Simulation summary

Pb₂SSe (#166), V_{Pb}⁰ defect, 28-atom supercell, elemental reference states / optB88-vdW (remark: doubtful) / formation energy: 2.81 eV
intermetallic Ni₃Fe, slab cut parallel to the (111) plane, roughly 10 Å in thickness, outermost Ni sites occupied by Co / LDA (VWN) / net spin moment: 1.49 Bohr magnetons per atom
ThCr2Si2-type BaCo₂As₂(101) (#139), 11.4 Å thick layer / PBE / mean nearest-neighbour distance: 2.476 angstrom / film thickness (nucleus to nucleus): 10.22 angstrom / minimum atomic pair distance r_min: 2.217 angstrom
CuGaO2 (R3m), sheet, 1 layer / rev-vdW-DF2 (remark: doubtful) / cleavage energy E_cl: 0.31 J m⁻²
orthorhombic ruthenium diboride / PET-OMAD-S (machine-learned potential) / volume: 8.8 Å^3/atom [measured: volume = 8.97 Å³/atom (diffraction)]
intermetallic Fe₂Ni, slab cut parallel to the (101̄0) plane, approx. thickness: 10 Å, orientation: {211} (parent cubic basis), substitution: Ru for outermost Fe / RPBE (remark: doubtful) / work function Φ: 4.24 eV
CoNi₃Si₈ (cobalt nickel silicide) (#65), Fe_{Ni} defect (site 1 of 2), 1 of 6 replaced / PBEsol / ΔE_sub: -0.39 eV
zincblende SiGe (#216) / WC / theoretical bandgap: 0.57 eV [measured: Si0.5Ge0.5 (alloy, amorphous): optical gap = 1.45 eV (film, hydrogenated a-Si,Ge:H, about 50 at.% Ge, glow discharge, Tauc plot)]
β-elemental tin(110), 4.1 Å thick layer / PBEsol / D(E) averaged from about 0.2 eV below to about 0.2 eV above E_F: 0.566 states/eV per atom
ZrSnS₂Se₂ (#10), two-dimensional crystal, layer count 3 / PBE+D3(BJ) / work function Φ: 6.08 eV
TiGeO₄ (#30), Al_{Ti} defect, 1 of 4 replaced / HSE06 / theoretical maximum bandgap in the neighbourhood of the Fermi energy: 3.188 eV / theoretical E_gap (HOMO-LUMO): 0.239 eV / total magnetization of the cell: 0.999 μB / maximum local spin moment: 0.301 μB
ScAlAs2 (R-3m), Zn substituting for Al, 1 in 7 / vdW-DF / D(E) averaged from about 0.4 eV below to about 0.4 eV above E_F: 0.191 states/eV per atom
In₃GaAl₄P₆As₂ (#6) / PBEsol / ρ_calc: 3.906 g/cm3 / mean nearest-neighbour distance: 2.422 angstrom / unit-cell edge length a: 6.947 angstrom / unit-cell edge length b: 4.007 angstrom / unit-cell parameter c: 13.30 angstrom / lattice angle β of the conventional cell: 99.99 °
In4GaSb5 (I-4m2) / PBE / volume: 35.2 Å^3/atom
CuPt-ordered GaAlAs₂ (#160) / AM05 (remark: doubtful: it includes the strain energy of another functional's geometry) / heat of formation: -0.36 eV/atom
Sn2SSe3 (P21/m) / PET-OMAD-S+D3(BJ) (machine-learned potential) (remark: doubtful: it relaxed to a cell whose proportions differ from the given one's by over 8%; without LO-TO splitting) / top zone-centre optical mode: 295 cm^-1
Hf3Se5S (P31m) / PBE+D3(BJ) / ρ_calc: 7.427 g/cm3 / mean nearest-neighbour distance: 2.610 angstrom / unit-cell edge length a: 6.405 angstrom / unit-cell parameter c: 6.056 angstrom / mean interatomic distance between selenium and its 3 nearest neighbouring atoms: 2.670 angstrom / mean interatomic distance between sulfur and its 3 nearest neighbouring atoms: 2.539 angstrom
ScAlN₂ (scandium aluminum nitride) (#156), Scᵢ⁰ defect, 36-atom supercell, elemental reference states / PET-OMat-S (machine-learned potential) / formation energy: 4.55 eV
MgPb₃I₈ (magnesium lead iodide) (#10), two-dimensional crystal, layer count 2 / PBEsol+D3 / ionization potential: 6.05 eV
beta-trisilicon tetranitride / HSE06@PBE / theoretical direct band gap: 6.051 eV [measured: Si3N4 (cubic spinel, Fd-3m): band gap = 4.8 eV (powder, soft X-ray absorption and emission spectroscopy)]
Sc₄O₃S₃ (#155) / SevenNet-l3i5 (machine-learned potential) / Voigt–Reuss–Hill shear modulus: 37.01 GPa / Young's modulus (Voigt–Reuss–Hill average): 98.98 GPa / elastic modulus C11: 162.4 GPa / elastic modulus C12: 104.5 GPa / elastic modulus C13: 64.78 GPa / elastic modulus C33: 134.3 GPa
TiNbAl6 (C2/m), (010) surface, 3.8 Å film / PBE / D(E) averaged from about 0.2 eV below to about 0.2 eV above E_F: 0.928 states/eV per atom
Rb₂Sn₂O₃ (rubidium tin oxide) (#166), Ba_{Rb} defect (site 1 of 2), 1 of 8 replaced / HSE06 (remark: doubtful) / total magnetization of the cell: 1 μB
rock-salt ZrN (Fm-3m), (001) surface, 18.2 Å film / LDA / D(E) averaged from about 0.2 eV below to about 0.2 eV above E_F: 0.313 states/eV per atom
ScSbSeTe₂ (#8), two-dimensional crystal, layer count 2 / PET-OMat-S+D3(BJ) (machine-learned potential) / cleavage energy E_cl: 0.41 J m⁻²
InGaN₂ (indium gallium nitride) (#156), (112̄0) facet, 8.4 Å thick layer / HSE06@PBE / theoretical bandgap: 1.71 eV [measured: In0.5Ga0.5N (alloy, wurtzite, P63mc): band gap = 1.75 eV (film, 295 K, optical absorption)]
In₂CS (#160) / PBEsol / wavenumber of the lowest-lying optical phonon at the Brillouin zone centre (negative if imaginary): 65.92 cm^-1
BaMgSi (barium magnesium silicide) (#129), (100) facet, 9.2 Å thick layer / rev-vdW-DF2 (remark: doubtful: it includes the strain energy of another functional's geometry) / specific surface energy: 0.87 J m⁻²
BiSbTe₃ (#160) / HSE06 / theoretical bandgap: 0.56 eV
PtNiGeSi(100) (#4), 14.6 Å thick layer / PET-OMat-S (machine-learned potential) / specific surface energy: 0.69 J m⁻²
HfZrCN (#11) / PBEsol / volume: 12.1 Å^3/atom
Co₃NiSi₈ (cobalt nickel silicide) (#221) / PBE / D(E) averaged from about 0.4 eV below to about 0.4 eV above E_F: 0.301 states/eV per atom / Voigt–Reuss–Hill shear modulus: 71.84 GPa / Young's modulus (Voigt–Reuss–Hill average): 189.4 GPa